In experiments on MgGeN2 (Pna21), the band gap is 4.28 eV (film, optical transmittance). MS2 predicts that orthorhombic MgGeN2 (space group Pna21) has a computed bandgap of 2.99 eV.
PBE+D3(BJ) gives AlTiO₃ (space group P3m1, no. 156) (in the unit cell of AlYO₃) a computed bandgap of 0.00 eV.
MS2 predicts that Ti₃Sn (space group Pm3̄m, no. 221) has a computed bandgap of 0.00 eV.
HSE06@PBE gives an atomically thin sheet of BiSbSeTe₂ (uniaxial strain ε_xx = +3%, x ∥ shortest lattice vector) a computed bandgap of 1.02 eV.
GW (G0W0@PBE) gives CsN₃ (cesium azide) (space group P4/mmm, no. 123) a computed bandgap of 6.05 eV.
PBE predicts that In₇P₆As (space group Imm2, no. 44) (uniaxial [001] strain of -0.5%) has a computed bandgap of 0.24 eV.
mBJ predicts that GeSb2S4 (space group R3m) (+3% uniaxial strain along [11-20]) has a computed bandgap of 0.20 eV.
LDA predicts that SnSiO₄ (space group P2, no. 3) (+0.8% (010) biaxial strain) has a computed bandgap of 2.02 eV.
LDA predicts that tetragonal perovskite potassium niobate has a computed bandgap of 1.53 eV.
PBE gives Ni₂GeSi (space group Pmm2, no. 25) (uniaxial [100] strain of +2%) a computed bandgap of 0.00 eV.
PBEsol predicts that CoPdPt₂Ni₄ (space group Pmmm, no. 47) has a computed bandgap of 0.00 eV.
r²SCAN+D3(BJ) predicts that MgHgTe₂ (space group P4/mmm, no. 123) has a computed bandgap of 0.00 eV.
PBE predicts that CaBe₃O₄ (space group P6̄2c, no. 190) has a computed bandgap of 3.90 eV.
Experimentally, MgSiO3 (enstatite, Pbca) has a band gap of 8.8 eV (300 K, normal-incidence specular reflectance). r²SCANh predicts that akimotoite (magnesium metasilicate) has a computed bandgap of 7.58 eV.
RPBE gives MgCdPCl (space group Pmm2, no. 25) a computed bandgap of 1.62 eV.
HSE06 gives CsAlSiO₄ (space group Pnc2, no. 30) a computed bandgap of 5.47 eV.
r²SCAN gives Y2MnCoO6 (space group P-6m2) (+2% biaxial strain in the (11-20) plane) (remark: not the ground state) a computed bandgap of 0.00 eV.
revTPSS gives Cu₃PBi (space group P6̄m2, no. 187) a computed bandgap of 0.00 eV.
HSE06 gives HfGe₂TiO₈ (space group C2/m, no. 12) a computed bandgap of 3.10 eV.
HSE06 predicts that Sc₂MgHfO₆ (space group R3̄, no. 148) (under 3 GPa pressure) has a computed bandgap of 6.23 eV.
In experiments on CaTiO3 (Pnma), the band gap is 3.4 eV (single crystal). PBE gives tetragonal calcium titanate (space group I4/mcm, no. 140) a computed bandgap of 2.26 eV.
LDA predicts that WMo₃S₈ (space group P6̄m2, no. 187) has a computed bandgap of 0.81 eV.
HSE06@PBE predicts that Sn₂S₃Se (space group P3m1, no. 156) (+0.75% shear deformation between [112̄0] and [11̄00]) has a computed bandgap of 1.19 eV.
As measured, Ba2BiTaO6 (R-3) has a band gap of 3.2 eV (film, 40 nm, optical absorption). PBE predicts that Ba₂BiTaO₆ (space group Pmm2, no. 25) has a computed bandgap of 1.81 eV.
PW91 gives TiSi₂O₆ (space group C222, no. 21) a computed bandgap of 4.11 eV.
PBEsol gives Li₂MnF₆ (lithium hexafluoromanganate(IV)) (space group P3̄m1, no. 164) (+1% (0001) biaxial strain) a computed bandgap of 2.18 eV.
PBE+D3(BJ)-ATM gives NaLiSe₂ (space group P3m1, no. 156) a computed bandgap of 0.30 eV.
WC gives BiAs (bismuth arsenide) (space group R3m, no. 160) a computed bandgap of 0.00 eV.
PBE predicts that BaMn₂As₂ (barium manganese arsenide) (space group I4/mmm, no. 139) (remark: not the ground state) has a computed bandgap of 0.00 eV.
revPBE predicts that CrNbC₂ (space group P4/mmm, no. 123) has a computed bandgap of 0.00 eV.
vdW-DF2 predicts that Pt₉Al₂Ge (space group P3̄m1, no. 164) has a computed bandgap of 0.00 eV.
HSE06 predicts that an atomically thin sheet of SnGeSe₂ (uniaxially strained by +2% along a shortest lattice vector, transverse dimensions unchanged) (remark: doubtful: the k-points may have missed a band edge, or a crossing of bands) has a computed bandgap of 1.76 eV.